Computed values

r²SCAN run on C2N4Nb4TaV [Cm], under uniaxial strain of +2% in the [100] direction finished: calculated energy gap = 0.00 eV
GW (G0W0 from PBE) run on BaCdPF [P4/nmm] finished: calculated energy gap = 1.88 eV
HSEsol run on strontium titanate [P4mm], lattice parameters set to BaTiO3 values finished: calculated energy gap = 3.28 eV; vs expt.: unstrained SrTiO3 (perovskite, Pm-3m): band gap 3.25 eV (ellipsometry)
HSE06 run on AuFeOTe [Cmme] finished: calculated energy gap = 0.00 eV
GW (G0W0 from PBE) run on BrMg2P [R3m] finished: calculated energy gap = 1.48 eV
PBEsol run on AuH2NaO2 [Pm], at 8 GPa finished: calculated energy gap = 0.00 eV
GW (G0W0 from PBE) run on h-boron nitride [P6_3/mmc] finished: calculated energy gap = 5.08 eV; vs expt.: band gap 6.0 eV (hexagonal, direct)
PW91+U run on ScYN2 [P-6m2], at 5 GPa finished: calculated energy gap = 0.50 eV
TPSS run on MoNbS2Se2 [P-6m2], at 6 GPa finished: calculated energy gap = 0.00 eV
r²SCAN run on copper gallium telluride [C2/m] finished: calculated energy gap = 0.00 eV; vs expt.: CuGaTe2 (chalcopyrite, I-42d): band gap 1.23 eV
PBE run on Cu3In5 [Pm], -0.5% biaxial strain parallel to (001) finished: calculated energy gap = 0.00 eV
HSE06@PBE run on AsNbO10Ta2 [Amm2], +3% biaxial strain parallel to (001) finished: calculated energy gap = 4.42 eV
LDA run on AlB5N6 [P-6m2], at 0.5 GPa finished: calculated energy gap = 3.16 eV
r²SCAN run on AlInN6Sc4 [C2/m], under uniaxial strain of +1% in the [001] direction finished: calculated energy gap = 1.28 eV
WC run on HfN3TiV [P3m1] finished: calculated energy gap = 0.00 eV
PBEsol run on CdSnTe2, atomically thin sheet finished: calculated energy gap = 0.00 eV